First-principles data

HSE12 run on CaCuO2 (Cmmm), pressurized to 16 GPa (remark: doubtful) finished: calculated band gap Eg = 0.27 eV; vs experiment: CaCuO2 (P4/mmm) at ambient pressure: band gap = 1.5 eV
SOGGA run on Mn3NbAg8 (P3m1), pressurized to 10 GPa finished: magnetization M = 0.91 μB per atom
MACE-MPA-0+D3(BJ) (machine-learned potential) run on ZnSiO3 ilmenite, +3.6% [0001] uniaxial strain finished: elastic strain energy = 9.084 meV atom⁻¹, tension-positive uniaxial stress = 8.679 GPa
r2SCAN+SOC run on EuC2 (C2/c) finished: magnetization M = 2.26 μB per atom; vs experiment: EuC2 (I4/mmm): saturation moment per atom = 2.333 μB (magnetization)
HSE06 run on Ag2ZnGa2S5 (Cm) finished: calculated band gap Eg = 1.69 eV
vdW-DF-C09 run on cyclododecasulfur (S), +0.8% (010) biaxial strain finished: calculated smallest direct gap = 2.293 eV
HSE06 run on PbIr2S6 (P-31m) finished: mean atomic volume = 20.1 Å3/atom
MACE-MPA-0+D3(BJ) (machine-learned potential) run on MgVF6 (C2/m), -2% (100) biaxial strain finished: elastic strain energy = 3.272 meV atom⁻¹, direction-averaged in-plane stress σip (positive for tension) = -1.845 GPa
PBEsol run on IrCu3 (C2/m), at the lattice parameters of IrNi3 finished: calculated band gap Eg = 0.00 eV
r²SCAN run on MgCd2Te3 (Cm), Imm2-ordered finished: mean atomic volume = 34.7 Å3/atom
rev-vdW-DF2 run on SnIBr2 (C2/m), -3% biaxial strain in the (001) plane, other dimensions held finished: elastic strain energy = 6.178 meV atom⁻¹, direction-averaged in-plane stress σip (positive for tension) = -0.814 GPa
PBEsol run on CuHgAlTe3 (Cm) finished: mean atomic volume = 29.1 Å3/atom
r2SCAN+D3(BJ) run on C2CuN2Se2 (C2/m), pressurized to 0.5 GPa finished: calculated band gap Eg = 0.00 eV
PBEsol run on CoCu5 (P4/mmm) finished: magnetization M = 0.28 μB per atom
rVV10 run on C10H7As3 (P-1) finished: softest optical mode frequency at q = 0 (negative if unstable) = 28.13 cm⁻¹
PET-OMat-S (machine-learned potential) run on Mo10Si6C (P-31m) finished: mean atomic volume = 13.9 Å3/atom
PBEsol run on Ta3NbO10 (Cm) finished: mean atomic volume = 13.8 Å3/atom
SCAN0 run on CsKGe2P2 (P3m1) finished: calculated smallest direct gap = 1.941 eV, median ħω of optical transitions = 5.270 eV
PET-OMAD-S (machine-learned potential) run on TiNbSn2As2 (P4mm) finished: softest optical mode frequency at q = 0 (negative if unstable) = 33.99 cm⁻¹
r2SCAN+D3(BJ) run on C28H20N2O2S2 (P21/c), pressurized to 0.5 GPa (remark: doubtful: two programs disagree under rVV10) finished: a-axis lattice constant = 5.427 Å, b = 11.28 Å; vs experiment: C28H20N2O2S2 (P21/c): a = 5.572 Å (single crystal, 123 K, single-crystal X-ray diffraction, on the paper's own axes)
HSE06 run on ZnIn2GeO6 (R3), -0.8% [0001] uniaxial strain finished: a-axis lattice constant = 5.280 Å, lattice constant c = 13.89 Å, volumetric mass density = 6.888 g/cc, average nearest-neighbour interatomic distance = 1.961 Å, minimum first-shell distance around In = 2.110 Å, longest In–neighbour distance in the first coordination sphere = 2.244 Å
rev-vdW-DF2 run on Sn5SSe5Te4 (P3m1), +2% (0001) biaxial strain finished: density of states within about 0.4 eV of the Fermi energy = 0.428 states/eV per atom, elastic strain energy = 4.826 meV atom⁻¹, direction-averaged in-plane stress σip (positive for tension) = 1.129 GPa
GW (G0W0@r2SCAN) run on Li8TiSnO8 (Amm2) finished: calculated smallest direct gap = 6.095 eV
HSE06 run on Nb2V2Si3 (C2/m) finished: density of states within about 0.2 eV of the Fermi energy = 0.465 states/eV per atom, Hill-averaged shear modulus GH = 78.00 GPa, VRH Young's modulus = 206.3 GPa, Poisson's ratio (Hill) = 0.323, vL (polycrystal) = 6.964 km s⁻¹, isotropic aggregate VS = 3.564 km s⁻¹
PBEsol run on MgAl2Nb6C3 (Cm), 33% unlike-species pairs, Cm ordering finished: mean atomic volume = 14.7 Å3/atom
PBEsol+DMFT run on CdPd5Zn2 (P4/mmm) finished: maximum PM-phase persistent d-shell moment = 0.023 μ_B, maximum equal-time d-shell moment = 0.566 μ_B, quasi-particle mass in units of the bare band mass = 1.008
PBEsol run on Mg5CuNi2O8 (P4/mmm) (remark: doubtful) finished: ΔEf = -1.95 eV/atom
mBEEF run on B2 PbS finished: mean atomic volume = 24.2 Å3/atom; vs experiment: PbS (Fm-3m): volume = 25.91 Å³/atom (150 K, diffraction)
r²SCAN run on AgZnCdTlS4 (Aem2) finished: hole effective mass (harmonic mean over directions) = 0.264 mₑ, E − E(I-4 ordering) = 4.702 meV atom⁻¹
PBEsol run on CuGaSnSe4 (I-4), +2% biaxial strain in the (001) plane finished: mean atomic volume = 24.8 Å3/atom
optPBE-vdW run on C12H12Cl12 (P-1) finished: calculated band gap Eg = 4.42 eV
PBEsol run on Ti5Fe3 (Cmmm) (remark: without LO-TO splitting) finished: highest Γ-point phonon frequency = 332 cm⁻¹